Computed values

1. Si2C3 in I-4m2: HSE06 hybrid DFT theoretical band gap 2.09 eV
2. BaZnF4 in Cmc21, +1% uniaxial strain along [100]: GLLB-SC theoretical band gap 8.30 eV
3. ordered Mg0.2Cd0.8O in Cm, at 10 GPa: DFT-LDA (remark: doubtful: the gap is so narrow that the bands may be crossed or inverted) theoretical band gap 0.09 eV
4. ordered MoSe0.5S1.5 in P3m1, +0.8% biaxial strain in the (0001) plane: rev-vdW-DF2 theoretical band gap 0.65 eV [observed: MoSe0.5S1.5 (alloy, P63/mmc): optical gap = 1.79 eV (1 layer, photoluminescence)]
5. hexagonal BN, +0.5% uniaxial strain along [1-100]: PBE0 theoretical band gap 5.50 eV [observed: unstrained BN (hexagonal, P63/mmc): band gap = 5.96 eV]
6. TaMoSn2S8 in Pmm2, +1% biaxial strain in the (010) plane: PBE+D3(BJ) theoretical band gap 0.00 eV
7. ferroelectric orthorhombic HfO2, +2% biaxial strain in the (001) plane: PBE0@PBE theoretical band gap 7.01 eV [observed: HfO2 (phase not stated): band gap = 6.0 eV (gate oxide)]
8. ordered KCaAs0.5P0.5 in P4mm: PBE0@PBE theoretical band gap 2.76 eV
9. Ti6InPb in P-6m2, -3% biaxial strain in the (11-20) plane: DFT-LDA theoretical band gap 0.00 eV
10. FeTeSe in Pmn21, +2% biaxial strain in the (001) plane: GLLB-SC theoretical band gap 0.63 eV
11. fergusonite LaNbO4, +3% biaxial strain in the (001) plane, other dimensions held: optB88-vdW theoretical band gap 3.73 eV [observed: unstrained LaNbO4 (monoclinic fergusonite, C2/c): band gap = 4.35 eV (powder, UV-vis diffuse reflectance)]
12. NbW2S6, 2D sheet, -2% biaxial strain in its plane: r2SCAN+rVV10 theoretical band gap 0.00 eV
13. Cd3SSe2 in R3, +3% biaxial strain in the (0001) plane, other dimensions held: HSE06@PBE theoretical band gap 1.39 eV
14. SnPtS4 in P-3m1, +2% biaxial strain in the (0001) plane, other dimensions held: GW (G₀W₀@PBE) theoretical band gap 1.18 eV
15. Ni3Pd in Pmm2: DFT-LDA theoretical band gap 0.00 eV
16. cubic SrZrO3, at 7.5 GPa: DFT (PBE) theoretical band gap 3.40 eV
17. Se in P3121: PBE+D3(BJ)+SOC theoretical band gap 0.32 eV [observed: band gap = 1.8 eV (hexagonal selenium, quoted experimental value)]
18. Hf4Al2CN in P-3m1, +1% biaxial strain in the (0001) plane: DFT (PBEsol) theoretical band gap 0.00 eV
19. ordered Cd0.25Zn0.75S in P3m1: GLLB-SC theoretical band gap 2.83 eV [observed: Cd0.25Zn0.75S (alloy, P63mc): band gap = 3.2 eV (film, optical absorption)]
20. LiAgCl2 in P4/mmm: mBJ theoretical band gap 3.11 eV
21. O3-NaScO2 in R-3m: HSE06 hybrid DFT theoretical band gap 5.85 eV
22. BaSrHfTiO6 in F-43m, at 20 GPa: HSE06 hybrid DFT theoretical band gap 4.28 eV
23. Hf5S6Se4 in Cm, -1% biaxial strain in the (001) plane: rev-vdW-DF2 theoretical band gap 0.52 eV [observed: unstrained HfS1.2Se0.8 (alloy, CdI2-type layered hexagonal, P-3m1): band gap = 1.66 eV (300 K, optical absorption)]
24. MoSSe in P63mc: PBE+D3(BJ) theoretical band gap 0.67 eV [observed: MoSSe (P3m1): optical gap = 1.78 eV (film, 1 layer, 0 K, photoluminescence of the neutral exciton)]
25. LiRhAl2 in Fm-3m, +2% biaxial strain in the (001) plane: DFT (PBEsol) theoretical band gap 0.00 eV
26. NbWO5 in Amm2: DFT-LDA theoretical band gap 0.00 eV
27. KLaSi4 in Pmmm, +3% biaxial strain in the (100) plane: DFT (PBE) theoretical band gap 0.00 eV
28. Ca2TiSnO6 in Pmm2, on the lattice of Pb2TiSnO6: DFT (PBEsol) theoretical band gap 2.36 eV
29. YPt3B in R-3m: r2SCAN meta-GGA theoretical band gap 0.00 eV
30. CuH4CoO4 in P-1, +1.6% uniaxial strain along [100]: HSE06 hybrid DFT theoretical band gap 3.17 eV
31. CeLaTe6, 2D sheet, +1% biaxial strain in its plane: HSE06 hybrid DFT theoretical band gap 0.00 eV
32. TiMn2 in P63/mmc, +2.4% biaxial strain in the (0001) plane, other dimensions held: DFT (PBEsol) theoretical band gap 0.00 eV